Simulation summary

## Tl2Ga2SeTe3 in Fmm2, +1% biaxial strain in the (100) plane
PET-OMat-S (machine-learned potential) results
volume: 32.0 A^3/atom

## GeRuSe4 in Cmmm, at 1 GPa
GGA-PBE results
lattice constant a: 8.243 Å
unit-cell parameter b: 8.241 Å
c lattice constant: 3.933 Å
D_calc: 6.087 g/cc
mean NN distance: 2.496 Å
shortest Ru nearest-neighbour distance: 2.478 Å

## KMgAs in P4/nmm, No. 129, +1.5% (100) biaxial strain
GGA-PBE results
calculated minimum direct band gap: 1.000 eV

## La3MnBi5 in P63/mcm, No. 193
GGA-PBE results
largest local magnetic moment (spin contribution): 3.650 Bohr magnetons

## ordered Rb0.5K0.5Au in Fm-3m, No. 225, external pressure of 2 GPa
GGA-PBE results
volume: 30.8 A^3/atom

## ordered Hf0.5Zr0.5O2 in C2/m, No. 12, +0.5% (010) biaxial strain
GGA-PBE results
volume: 11.1 A^3/atom

## ordered W0.5Mo0.5O3 in Fm-3m, No. 225
PET-OMat-S (machine-learned potential) results
volume: 14.1 A^3/atom

## Cd in Fm-3m
vdW-DF-cx results
remark: doubtful
mean carrier speed at the Fermi energy: 14.80 10⁵ m/s
ΔE vs. HCP: 4.55 meV/atom

## LaY5O9 in Cm, No. 8, -0.8% (001) biaxial strain
GGA-PBE results
volume: 14.3 A^3/atom

## InGaZnO4 in R3m, No. 160, +1.5% (0001) biaxial strain
RPBE results
remark: doubtful: it includes the strain energy of another functional's geometry
E_strain: -0.479 meV/atom

## TiTe2, two-dimensional crystal
PW91 results
electronic density of states near the Fermi level (within about 0.2 eV): 0.475 states/eV per atom

## Mg2PBr, sheet
LAK results
remark: doubtful
CBM depth below vacuum: 3.25 eV

## zircon-type ScPO4 in I41/amd, No. 141, uniaxially strained by +1.5% along [110]
GGA-PBEsol results
E_strain: 0.658 meV/atom
uniaxial stress (tension positive): 1.672 GPa

## ZrSe2, two-dimensional crystal, uniaxial ε = +1.2% along the shortest lattice translation
MACE-MPA-0 (machine-learned potential) results
E_strain: 1.111 meV/atom
uniaxial stress (tension positive): 0.693 N/m

## alpha-quartz SiO2 in P3221, No. 154, uniaxially strained by +2% along [1-100]
GGA-PBE results
remark: without LO-TO splitting
ω_max(Γ): 1133 cm⁻¹
observed: unstrained SiO2 (P3221): highest zone-centre phonon = 1157 cm⁻¹ (1.5 K, infrared reflectivity fit)

## Hf4Zr2CS5 in Cm, No. 8
GGA-PBEsol results
volume: 16.2 A^3/atom

## CdScAlTe4 in I-4
SevenNet-l3i5 (machine-learned potential) results
volume: 35.4 A^3/atom

## TaWAl6 in P-6m2, No. 187
EAM (force field) results
volume: 16.9 A^3/atom

## columbite CaNb2O6, +1.5% (001) biaxial strain
PBE0@PBE results
calculated minimum direct band gap: 6.580 eV

## C15 ScAl2, +4.5% (001) biaxial strain
LDA results
volume: 18.6 A^3/atom

## Cu2SO4, sheet
BLYP results
CBM depth below vacuum: 3.24 eV

## Au3CuSn4 in Pmma, No. 51
GGA-PBEsol results
electronic density of states near the Fermi level (within about 0.4 eV): 0.365 states/eV per atom

## Fe2Au3Ni3 in P-4m2, No. 115
EAM (force field) results
bulk modulus: 137 GPa

## B1 ZrC, external pressure of 5 GPa
PET-MAD-S 1.6 (machine-learned potential) results
remark: without LO-TO splitting
ω_max(Γ): 411 cm⁻¹
observed: ZrC (Fm-3m) at ambient pressure: zone-centre TO phonon = 13 THz (zone-centre optical mode, TO and LO not distinguished)